Simulation summary

## Ru₂CuAl₃ (Amm2, No. 38)
HSE06 hybrid DFT results
volume: 13.4 Å³/atom

## LiAl3As2Se2 (P-4m2)
r2SCAN meta-GGA results
lowest optical phonon at the zone centre (negative if imaginary): 67.23 cm⁻¹
mean electronic relative permittivity: 6.091
long-wavelength refractive index (mean over directions): 2.468
birefringence (extraordinary less ordinary index): -0.152

## Ca₃NBi (P6₃/mmc, No. 194)
DFT (PBEsol) results
volume: 24.2 Å³/atom
experiment: Ca3NBi (Pm-3m): volume = 23.36 Å³/atom (diffraction)

## KLi₂As (R3m, No. 160)
BLYP results
volume: 26.8 Å³/atom

## Pb₂NH (P-3m1, No. 164)
HSE06 hybrid DFT results
formation energy: 0.70 eV/atom

## In₇P₂As₄Sb (R3m, No. 160)
HSE06 hybrid DFT results
volume: 28.6 Å³/atom

## KSrRhH₆ (F-43m, No. 216), +3% equibiaxial strain in (110), other strain components zero
r2SCAN meta-GGA results
static dielectric constant: 8.7

## Cs₃As (Fm-3m, No. 225)
MS0 results
calculated band gap: 1.28 eV

## K₂Na₂TiTe₄ (C222, No. 21)
HSE06 hybrid DFT results
longest distance from Na to its first shell of neighbours: 3.048 Å

## MgTiAuZn (F-43m), on the lattice of MgZrAuZn
HSE06 hybrid DFT results
calculated band gap: 0.00 eV

## anti-CdI2-type Ti₂O, [1-100] axis strained uniaxially by +1%
OFR2 results
volume: 12.0 Å³/atom

## Mg₂CdHgS₂Se₂ (Pmm2, No. 25)
HSE06 hybrid DFT results
calculated smallest direct gap: 2.027 eV

## La₂YCd₃ (P-3m1, No. 164)
PET-MAD-S 1.6 (machine-learned potential) results
volume: 28.7 Å³/atom

## tetragonal ZrO₂, +4.5% [100]/[001] shear strain
r²SCAN+D3(BJ) results
lowest optical phonon at the zone centre (negative if imaginary): 120.3 cm⁻¹
mean electronic relative permittivity: 5.070
long-wavelength refractive index (mean over directions): 2.252
experiment: ZrO2 (tetragonal, P42/nmc): refractive index = 2.05 (film, visible region, approximate); unstrained ZrO2 (tetragonal, P42/nmc): electronic permittivity = 4.9 (orientation average)

## TaRuIrAl (Pmmm, No. 47)
DFT (PBEsol) results
transverse speed of sound in a polycrystal: 2.704 km/s
elastic Debye temperature: 368.6 K

## ZnSb2Se (R3m), on the lattice of ZnSb2Te
r²SCAN+D3(BJ) results
mean distance to the nearest neighbour: 2.688 Å
mean distance from the Se site to its 3 nearest neighbours: 2.498 Å

## Ni₆SnSb (P-6m2, No. 187)
HSE12 results
volume: 12.3 Å³/atom

## LaNiCuGa (R3m, No. 160), [1-100] axis strained uniaxially by -1.5%
HSE06 hybrid DFT results
volume: 19.0 Å³/atom

## Y2C electride (R-3m), +1.6% biaxial strain in the (0001) plane
DFT-LDA results
remark: without LO-TO splitting
highest zone-center phonon frequency: 384 cm-1

## LiInRuH6 (P312)
RPA@r²SCAN results
formation energy: -0.04 eV/atom

## Ti₂AuAg₃ (P4mm, No. 99)
AM05 results
net magnetic moment: 0.14 μB/atom

## MgBeGe₂P₄ (I-4, No. 82), (110) plane strained biaxially by -2%
MS2 results
calculated band gap: 1.36 eV

## Ti₄PdAg₃ (P4/mmm, No. 123)
MACE-MPA-0 (machine-learned potential) results
formation energy: -0.06 eV/atom

## ZrPdSn (P6₃/mmc, No. 194)
HSE06 hybrid DFT results
remark: doubtful: it includes the strain energy of another functional's geometry
energy relative to the F-43m structure: 144.3 meV/atom

## Zr2GaSb3 (P-4m2), +1.2% shear strain between [100] and [001]
HISS+SOC results
calculated band gap: 0.00 eV

## V2IrRh5 (I4/mmm)
r²SCAN+rVV10 results
remark: doubtful: it includes the strain energy of another functional's geometry
energy of mixing from VIr3 and VRh3 in the Pm-3m structure: -5.230 meV/atom

## CsCl-type RhIn (Pm-3m, No. 221), (001) plane strained biaxially by -2%
BEEF-vdW results
lowest optical phonon at the zone centre (negative if imaginary): 159.7 cm⁻¹

## Lu₂ScInGaN₅ (Imm2, No. 44)
r2SCAN meta-GGA results
mean electron effective mass: 0.73 m_e

## In2Sb2S3Se3 (R3m)
r2SCAN meta-GGA results
calculated band gap: 1.07 eV

## Al5P3Bi2 (R3m)
DFT-LDA results
density of states within about 0.2 eV of the Fermi level: 0.092 states/eV per atom

## YRuIr (Imma, No. 74), (001) plane strained biaxially by -3%
PBEsol+DMFT results
largest lasting moment of a d shell in the paramagnet: 0.150 μB
largest instantaneous moment of a d shell: 1.550 μB
mass enhancement of the quasiparticles: 1.115

## Ca3Ag2Si (P4/mmm)
r2SCAN meta-GGA results
formation energy: -0.32 eV/atom